Formula  Symmetry  Case  Theory  Remark  V/N [Å^3/atom]  lab value
ZnMgGeO₄  Cmc2₁  -  rigid-ion Morse (force field)  -  9.6  -
ZnInGaTe₄ (zinc indium gallium telluride)  I4̄  -  PET-OMAD-S (machine-learned potential)  -  31.1  -
L12 CrNi3  Pm-3m  -  DFT-PBEsol  -  10.7  -
LuTaC₂ (lutetium tantalum carbide)  R3̄m  -  DFT-HSE06  -  12.5  -
Cs3Li2I5  Imm2  -  AM05  doubtful: it relaxed to a cell whose proportions differ from the given one's by over 8%  42.7  -
InB4N5  Imm2  -  SCAN+rVV10  -  7.3  -
delta-Ni₂Al₃  -  -  vdW-DF2  -  14.8  -
AsS2  C2/m  -  HSE06+D3(BJ)  -  19.3  -
LaRhGa3  Fmm2  -  HISS  -  19.7  -
SrAgGe3  Fmm2  -  WC  -  21.5  -
KSrRhF₆ (potassium strontium rhodium fluoride)  P312  -  DFT-r2SCAN  -  16.6  -
Zr₃VO (zirconium vanadium oxide)  Pm3̄m  -  DFT-PBEsol  -  16.9  -
VTiCN  R3m  at 5 GPa  DFT-HSE06  -  8.9  -
Mn2AlB2 MAB phase  Cmmm  +3% biaxial strain in the (001) plane  DFT-PBEsol  -  9.3  unstrained Mn2AlB2 (Cmmm): volume 9.35 Å³/atom (diffraction)
HfZr₂TiN₂ (hafnium zirconium titanium nitride)  Amm2  -  DFT-PBEsol  -  14.6  -
half-Heusler IrTiSb  -  -1.2% uniaxial strain along [110]  DFT-r2SCAN  -  19.2  -